DFT results

Crystal; Space group; Case; observed; Method; Remark; Result
TiZrHf2O8; I-4; neutral interstitial Ti (Ti_i), 24-atom cell, μi = μi(pure element); -; revTPSS; doubtful: it includes the strain energy of another functional's geometry; formation energy 1.18 eV
B20 NiSi; P2_13; (001)-oriented surface, 4.5 Å thick film; -; WC; -; density of states within about 0.2 eV of the Fermi level 0.390 states/eV per atom
VGaC2; R3m; (11-20)-oriented surface, 6.6 Å thick film; -; GGA-PBEsol; -; "mean distance to the nearest neighbour 1.875 Å; distance between the film's outermost nuclei 5.109 Å; shortest distance between two atoms 1.779 Å"
W3TaCN3; P3m1; -; -; PET-OMat-S (machine-learned potential); -; volume 10.6 Å³ per atom
Li2NaH3; P-3m1; (10-10)-oriented surface, 10.5 Å thick film; -; HSE06@PBE; -; electron affinity 1.20 eV
BaSrO2; P4/mmm; (110) surface, 8.0 Å film; -; PBE0@PBE; -; calculated band gap 3.83 eV
Ga3AlAs4; R3m; (11-20) surface, 4.0 Å film; -; GGA-PBEsol; -; electron affinity 3.74 eV
NiCr2Te4; C2/m; (001) surface, 17.9 Å film; -; GGA-PBE; -; calculated band gap 0.00 eV
PtSn2SSe5; Cm; two-dimensional crystal, layer count 1; -; DFT-LDA; doubtful; electron affinity 4.83 eV
Sn2CuAu; P3m1; Ag dopant on a Cu site (AgCu) (site 3 of 3), sublattice concentration 1/9; -; r²SCAN; doubtful: it includes the strain energy of another functional's geometry; substitution energy 0.28 eV
ordered Hf0.5Zr0.5S2; P-3m1; P dopant on a S site (PS) (site 3 of 4), sublattice concentration 1/24; -; GGA-PBE; -; calculated gap between filled and empty levels 0.000 eV
GaInNAs; P3m1; (11-20)-oriented surface, 3.8 Å thick film; -; GGA-PBEsol; -; electron affinity 3.59 eV
ordered Sn0.125Ge0.25Si0.625; Cm; -; -; GGA-PBEsol; doubtful: the gap is so narrow that the bands may be inverted; electron effective mass 0.27 electron masses
MnFe; Pm-3m; -; -; DFT-LDA; -; magnetic moment 1.43 μB per atom
InSc2N3; P3m1; (11-20) surface, 6.9 Å film; -; optB88-vdW; doubtful: it includes the strain energy of another functional's geometry; surface energy 1.73 J/m²
beta-Si3N4; -; (0001)-oriented surface, 7.3 Å thick film; Si3N4 (amorphous): electron affinity = 2.1 eV; MS2; -; electron affinity 3.70 eV
CoIrSi2; -; (001) slab, ca. 9 Å thick, outermost iridium exchanged for platinum; -; MS2; -; calculated band gap 0.00 eV
GaAlIn3As5; Cm; (010)-oriented surface, 6.3 Å thick film; -; GGA-PBEsol; -; surface energy 0.65 J/m²
bcc W; -; -; volume = 15.85 Å³/atom (diffraction); SevenNet-0 (machine-learned potential); -; volume 16.2 Å³ per atom
MoNbSe4; Pmma; -; -; PBE+D3(BJ); -; volume 20.3 Å³ per atom
MoSe2; -; two-dimensional crystal; -; rSCAN; -; calculated band gap 1.74 eV
MoWS3Se; P3m1; vanadium dopant on a W site, sublattice concentration 1/4; -; PBE+D3(BJ); -; substitution energy -0.19 eV
NbTa2K3O9; P4/mmm; neutral O vacancy (VO) (site 2 of 4), 30-atom cell, μi = μi(pure element); -; GGA-PBEsol; -; formation energy 5.59 eV
MoWN; P2/m; (110)-oriented surface, 7.4 Å thick film; -; r²SCAN; -; surface energy 2.47 J/m²